Computed values

As measured, Pu3Si2 (P4/mbm) has a = 7.506, c = 4.064 Å (tetragonal). DFT-PBEsol predicts that Pu3Si2 in P4/mbm has a unit-cell edge length a of 7.328 angstrom and a lattice parameter c of 4.014 angstrom.
DFT (LDA) predicts that orthorhombic ScZr4In (010) in Cmmm, no. 65 (21.2-Å-thick slab) has a N(E) within ~0.2 eV of E_F of 1.410 states/eV per atom.
DD-r2SCANH predicts that a neutral As interstitial in Ba4As2ClI in P2/m (32-atom cell) has a calculated energy gap between occupied and unoccupied states of 1.408 eV, a net spin magnetic moment per cell of 1 Bohr magnetons and a maximum local spin moment of 0.267 Bohr magnetons.
Experimentally, undoped BaCu2GeS4 (P3121) has a band gap of 2.47 eV (powder). DFT-HSE06 gives I substituting for S (site 1 of 2) in BaCu2GeS4 in P3121 (1 in 36) a calculated widest band gap in the vicinity of the Fermi level of 1.637 eV and a calculated energy gap between occupied and unoccupied states of 0.000 eV.